Simulation summary

optPBE-vdW run on tetragonal Mg4RbPAs2 (P4/mmm) (remark: without LO-TO splitting) finished: highest zone-center phonon = 316 cm⁻¹
GGA-PBEsol run on orthorhombic Hf2GeSiO8 (Cmm2) (remark: without LO-TO splitting) finished: highest zone-center phonon = 842 cm⁻¹
r²SCAN run on tetragonal Y2NBi (P4/nmm), (110) plane strained biaxially by +2%, remaining dimensions unchanged (remark: without LO-TO splitting) finished: highest zone-center phonon = 491 cm⁻¹
SevenNet-0 (machine-learned potential) run on monoclinic ZnNaRbO2 (C2/c), same cell size and shape as KNaZnO2 (remark: without LO-TO splitting) finished: highest zone-center phonon = 502 cm⁻¹
MACE-MPA-0 (machine-learned potential) run on orthorhombic Ba3GeO (Imma) (remark: without LO-TO splitting) finished: highest zone-center phonon = 268 cm⁻¹
PET-MAD-S 1.6 (machine-learned potential) run on orthorhombic Ga5N4P (Imm2) (remark: without LO-TO splitting) finished: highest zone-center phonon = 659 cm⁻¹
r²SCAN run on orthorhombic HgCd3S3Te (Pmm2) (remark: without LO-TO splitting) finished: highest zone-center phonon = 270 cm⁻¹
r²SCAN run on In2C3N6 (C2/m), -1.5% uniaxial strain along [100] (remark: without LO-TO splitting) finished: highest zone-center phonon = 2130 cm⁻¹
optB88-vdW run on rhombohedral InZnAgBa (R3m) (remark: without LO-TO splitting) finished: highest zone-center phonon = 168 cm⁻¹
HSE run on LaAgCdSb2 (P3m1), at 3 GPa (remark: without LO-TO splitting) finished: highest zone-center phonon = 153 cm⁻¹
GGA-PBEsol run on tetragonal MgK2GeS4 (I-42m) (remark: without LO-TO splitting) finished: highest zone-center phonon = 392 cm⁻¹
GGA-PBEsol run on CoPdO2 delafossite, +0.5% axial strain in the [0001] direction (remark: without LO-TO splitting) finished: highest zone-center phonon = 678 cm⁻¹; vs lab value: unstrained CoPdO2 (delafossite, R-3m): highest zone-centre phonon 730 cm⁻¹ (single crystal)